Simulation summary

Task: estimate the r2SCAN+rVV10 result for the Beᵢ defect in tetragonal bismuth indium telluride (BiIn₄Te₃) in I4/mmm.
Answer: interstitial beryllium binding energy -1.30 eV, partial atomic volume of a single added Be atom 24.4 Å^3 and change in total cell magnetisation on addition of one beryllium atom 0.00 Bohr magnetons

Task: estimate the r2SCAN result for B2 GdRh.
Answer: average volume per atom 20 Å³/atom
As measured, it has a volume of 20.27 Å³/atom (diffraction).

Task: estimate the r2SCAN+rVV10 result for the tetragonal Cu₂SeCl(1 0 3) surface in I-42d (remark: perhaps lowered by a distortion).
Answer: surface energy σ 0.4 J m-2

Task: estimate the r2SCANh result for monoclinic Zn₁₆GeSi₁₅As₁₆P₁₆ in C2.
Answer: average volume per atom 20 Å³/atom

Task: estimate the r2SCAN+rVV10 result for rhombohedral CdInSbTe in R3m.
Answer: total magnetic moment per atom 0.0 Bohr magnetons per atom

Task: estimate the RPBE result for the (102) surface of Cu3SbSe4 in I-42m.
Answer: ΔE_O (RPBE) 1.98 eV, RPBE adsorption energy of OH 0.69 eV and RPBE ΔΔE_ads (O − OH) 1.29 eV

Q: What does r2SCAN+rVV10 give for rucklidgeite (PbBi₂Te₄)?
A: The average volume per atom is 35 Å³/atom.

Q: What does r2SCAN give for cubic In₄As₃N in P-43m?
A: The lowest antisite pair formation energy is 2.43 eV.

Q: What does r2SCAN give for hexagonal Nb-Mn-Al compound Nb₂Mn₃Al in P6₃/mmc?
A: The E_form is -0.2 eV atom⁻¹.

Task: estimate the r2SCAN result for the (112) surface of LaMg8Al4 in I4/mmm.
Answer: work function 3.6 eV

Q: What does r2SCAN give for Zr2CuGe2 in C2/m?
A: The bulk modulus K is 141 GPa.

Q: What does r2SCAN give for the tetragonal In₂SiSe(1 0 2) surface in I-42d?
A: The surface energy σ is 0.6 J m-2.

Q: What does r2SCAN give for triclinic La₄ReSi₅O₁₈ in P1?
A: The E_form is -3.1 eV atom⁻¹.

Q: What does band alignment (HSE06, as a correction to r2SCAN) give for the (111) surface of Y3ScO6 in Ia-3 (against: InP)?
A: The ΔEc relative to InP (HSE06) is 2.69 eV, the HSE06 VBO for holes coming from InP is 1.31 eV and the limiting band-offset barrier for carriers from InP at the most stable face (HSE06) is 1.31 eV.

Task: estimate the r2SCAN result for the rhombohedral Ag-Au compound AgAu(10-11) surface in R-3m.
Answer: surface energy σ 1.0 J m-2

Q: What does r2SCAN+rVV10 give for the α-titanium(10-10) surface?
A: The surface energy σ is 2.5 J m-2.
In the lab, Ti (P63/mmc) shows a mean surface energy of 1.7 J/m².

Q: What does HSE06 give for CuAu-I ordered In₀.₅Ga₀.₅As?
A: The calculated band gap Eg is 0.6 eV.
When In0.5Ga0.5As (alloy, F-43m) is measured, the band gap is 0.81 eV.

Q: What does HSE06+D3 give for chalcopyrite copper gallium ditelluride?
A: The calculated band gap Eg is 1.6 eV.
As measured, it has a band gap of 1.18 eV (chalcopyrite).

Task: estimate the r2SCAN result for hexagonal Ta-Mn-Ru compound Ta₂Mn₃Ru in P6₃/mmc.
Answer: bulk modulus K 177 GPa

Q: What does r2SCAN give for tetragonal YC2 in I4/mmm?
A: The E_form is -0.4 eV atom⁻¹.
Experiment gives it a formation enthalpy of -91 kJ/mol (Knudsen effusion mass spectrometry at 2270-2550 K).

Task: estimate the derived from HSE06, and from the study of self-trapping (r2SCAN, with the carrier's self-interaction removed), with any spin-orbit correction result for BaZnOS in P63mc.
Answer: calculated bandgap with any SOC correction, minus the depth of the hole polaron level 2.63 eV

Task: estimate the r2SCAN result for the V_O⁰ defect in cubic Ag₄(SO₄)Te in P2₁3.
Answer: vacancy-induced change in total magnetic moment 0.00 Bohr magnetons

Task: estimate the r2SCAN+rVV10 result for the (100) surface of In4SbP3 in Amm2.
Answer: surface energy σ 0.7 J m-2

Q: What does r2SCAN+rVV10 give for Sc2GaS in P63/mmc?
A: The average volume per atom is 19 Å³/atom.

Q: What does LDA give for trigonal hafnium manganese antimonide (HfMnSb₂) in P-3m1 (compare: elements)?
A: The V_LDA is 20.39 Å³/atom, the LDA-calculated formation enthalpy ΔHf at 0 K is -0.189 eV atom⁻¹ and the largest atomic magnetic moment in the local density approximation is 2.54 Bohr magnetons.

Q: What does r2SCAN give for the (11-2) surface of Mn3Ga4 in C2/m (remark: on (11−2), O next to Ga and Mn, H to Mn)?
A: The E_ads(dissociated H₂O, adjacent fragments, r2SCAN) is -0.91 eV.

Q: What does r2SCAN+rVV10 give for Na3GeSe3 in P21/c?
A: The total magnetic moment per atom is 0.0 Bohr magnetons per atom.

Task: estimate the r2SCAN result for orthorhombic sodium lutetium titanium oxide (NaLuTi₂O₆) in Pmc2₁.
Answer: E_form -3.3 eV atom⁻¹

Q: What does r2SCAN give for orthorhombic NaGe₃P₃ in Pmc2₁?
A: The density is 3.48 g cm⁻³, the formation energy ΔEcp relative to the most competing phases is -19 meV atom⁻¹ and the cohesive energy Ec is 3.49 eV atom⁻¹.

Task: estimate the a learned potential, on slabs that it relaxed and DFT didn't result for KNaZnP2O7 in P21/c.
Answer: ⟨γ⟩_Wulff (MLIP-relaxed slabs, not DFT-relaxed) 0.633 J m-2, Wulff area fraction of the main facet family from slabs relaxed with a machine-learning potential but not with DFT 37 %, flatness of the Wulff construction from slabs optimized with a machine-learned interatomic potential and not with DFT 1.05, Wulff shape elongation (MLIP-relaxed slabs, no DFT relaxation) 1.45 and sphericity of the equilibrium crystal shape from slabs relaxed with a machine-learning potential rather than DFT 0.90

Task: estimate the r2SCAN result for HfZrO4 in P-1.
Answer: total magnetic moment per atom 0.0 Bohr magnetons per atom

Q: What does TASK give for zinc gallium oxide spinel?
A: The calculated band gap Eg is 4.3 eV.